Computed values

ordered W0.5Mo0.5O3 (Cmm2), +0.5% axial strain in the [010] direction
functional: DFT (PBEsol)
calculated smallest direct gap: 1.070 eV

LiMgPt4 (P-6), +2.4% biaxial strain in the (0001) plane
functional: DFT (PBEsol)
volume: 15.1 Å³ per atom

HgSeTeZn (P3m1), +1.5% biaxial strain parallel to (11-20)
functional: PET-OMat-S (machine-learned potential)
lowest optical phonon at the zone centre (negative if imaginary): 29.13 cm⁻¹

ScAlN2 (C2/m), -0.8% biaxial strain in the (010) plane
functional: DFT (PBEsol)
remark: without LO-TO splitting
highest zone-center phonon: 722 cm⁻¹

calcite-type CMgO3, +1% biaxial strain parallel to (0001)
functional: PET-MAD-S 1.6 (machine-learned potential)
lowest optical phonon at the zone centre (negative if imaginary): 210.0 cm⁻¹

L12 NbRu3
functional: DFT (r2SCAN)
volume: 14.6 Å³ per atom

ordered InP0.25As0.75 (Pmm2), +2.4% biaxial strain parallel to (001)
functional: DFT (PBE)
lowest optical phonon at the zone centre (negative if imaginary): 49.88 cm⁻¹

ordered Si1.5Ge0.5C (P3m1)
functional: DFT (PBE)
formation energy: 0.20 eV per atom

ordered Ga0.5Al0.5Sb (Cm)
functional: DFT-LDA
hole mass (harmonic mean over directions): 0.115 m_e

Ga2AlP2Sb (P3m1)
functional: DFT (PBEsol)
volume: 22.9 Å³ per atom

Mo6W (R-3), -1% biaxial strain parallel to (0001)
functional: DFT (PBE)
density of states within about 0.2 eV of the Fermi level: 0.597 states/eV per atom

GeO4Zn3 (R3m), +1% biaxial strain parallel to (0001)
functional: r2SCAN+rVV10
volume: 12.2 Å³ per atom

SSeW (P3m1)
functional: PBE+D3(BJ)
volume: 18.6 Å³ per atom

FeGe4Nb2 (Cmcm)
functional: DFT (PBE)
lattice constant a: 3.689 Å
lattice constant b: 33.09 Å
lattice constant c: 3.710 Å

O6SnSr2Ti (Fm-3m), -1% biaxial strain parallel to (001)
functional: DFT (PBEsol)
density: 5.845 g/cm³
mean distance to the nearest neighbour: 2.111 Å
shortest distance from Ti to its first shell of neighbours: 1.922 Å
longest distance from Ti to its first shell of neighbours: 1.956 Å
strain normal to the (001) plane: 0.622 %

CaRu2TiO6 (R32)
functional: DFT (PBE)
density: 5.778 g/cm³
mean distance to the nearest neighbour: 1.982 Å
lattice constant a: 5.508 Å
lattice constant c: 12.67 Å
mean distance from the Ti site to its 3 nearest neighbours: 1.927 Å

AlCo2Ni (P-6m2)
functional: LAK
magnetic moment: 1.05 μB per atom

Ti4Si3Ge (Fmmm)
functional: DFT-LDA
remark: doubtful: it includes the strain energy of another functional's geometry
formation energy: -0.58 eV per atom

zinc blende AlAs (F-43m), +4.5% strain along [001], no Poisson relaxation
functional: HSE06@PBE
calculated smallest direct gap: 2.058 eV
measured: unstrained AlAs (zincblende, F-43m): smallest direct gap = 3.0 eV

Ba6MgSc (P-6m2), lattice fixed to that of NaBa6Sc
functional: DFT (PBE)
density of states within about 0.2 eV of the Fermi level: 2.089 states/eV per atom

Li2O6PTa (R3)
functional: DFT (PBEsol)
remark: doubtful
hole mass (harmonic mean over directions): 3.374 m_e

AuGaSSe (Cm), +1% (001) biaxial strain, out-of-plane dimension fixed
functional: r2SCAN+D3(BJ)
energy relative to the unstrained cell: 1.963 meV/atom
mean in-plane stress, positive in tension: 1.528 GPa

Co2MnNi (I4/mmm), lattice fixed to that of Co2NiAl
functional: revPBE
density of states within about 0.2 eV of the Fermi level: 1.420 states/eV per atom
mean Fermi velocity: 2.044 10⁵ m/s
spin polarisation near the Fermi level: -35.99 %
largest spin moment on one atom: 2.959 μB

ZnSiN2 (R3m), at 5 GPa
functional: DFT (PBEsol)
calculated smallest direct gap: 0.835 eV

tetragonal Br6K2Sn
functional: DFT (r2SCAN)
volume: 33.3 Å³ per atom

ordered Hf0.5Zr0.5O2 (I-4m2), sheared by +3% between the [110] and [001] axes
functional: optB88-vdW
calculated band gap: 3.91 eV

SSe3SnZr (P3m1), -1% biaxial strain parallel to (0001)
functional: PBE+D3(BJ)
strain normal to the (0001) plane: 0.575 %

AlAsIn2P2 (I-4m2)
functional: DFT (PBEsol)
lowest optical phonon at the zone centre (negative if imaginary): 55.33 cm⁻¹

TiTaNbN3 (Imm2), +0.5% uniaxial strain along [010]
functional: DFT (PBE)
density of states within about 0.2 eV of the Fermi level: 0.429 states/eV per atom
energy relative to the unstrained cell: 0.402 meV/atom
uniaxial stress, positive in tension: 3.043 GPa

Ru2TaTi (Fm-3m), at p = 6 GPa
functional: SevenNet-0 (machine-learned potential)
remark: without LO-TO splitting
highest zone-center phonon: 182 cm⁻¹

AsGa3N2 (P3m1)
functional: PET-OMat-S (machine-learned potential)
volume: 15.2 Å³ per atom

rock salt ClCs
functional: MACE-MPA-0 (machine-learned potential)
remark: without LO-TO splitting
highest zone-center phonon: 101 cm⁻¹
measured: ClCs (Pm-3m): highest zone-centre phonon = 101 cm⁻¹ (film, far-infrared transmission)